DFT results

| Crystal | Symmetry | Case | Method | Cell volume per atom [Å^3/atom] | lab value |
|---|---|---|---|---|---|
| rhombohedral GaTlF6 | R-3, #148 | - | DFT-PBEsol | 13.7 | - |
| trigonal Ga4Al2PSb5 | P3m1, #156 | - | TPSSh | 27.5 | - |
| cubic BZO | Pm-3m, #221 | - | rigid-ion Morse (force field) | 14.8 | volume 14.73 Å³/atom (diffraction) |
| rhombohedral B2NP | R3m, #160 | under biaxial strain of -0.75% in the (0001) plane | DFT-PBEsol | 8.6 | - |
| orthorhombic Ga2BP3 | Imm2, #44 | - | DFT-PBEsol | 16.9 | - |
| SrAu2GaSn | Imm2 | - | r2SCAN-L | 23.7 | - |
| orthorhombic Zr2HfN3 | Immm, #71 | - | DFT-HSE06 | 11.8 | - |
| TaVN2 | Pmm2 | - | r2SCAN+SOC | 9.7 | - |
| orthorhombic CdSn3O4 | Amm2, #38 | - | vdW-DF2 | 21.0 | - |
| ZnVAlO4 | Imma | - | DFT-PBEsol | 9.9 | - |
| cubic ordered Al0.25In0.75Se | Pm-3m, #221 | - | DFT (LDA) | 22.9 | - |
| hexagonal LuCuO2 | P6_3/mmc, #194 | - | PBEsol+U | 14.5 | - |
| tetragonal TiNbMoZn | P4mm, #99 | uniaxially strained by -3% along [001] | DFT-HSE06 | 15.8 | - |
| cubic Ir3PtSn8 | Pm-3m, #221 | - | MACE-MPA-0 (machine-learned potential) | 22.2 | - |
| ZrAl2Si | Cmcm | - | SCAN | 16.6 | - |
| AsFCl2 | Cm | at 4.5 GPa | r2SCAN+D3(BJ) | 20.3 | - |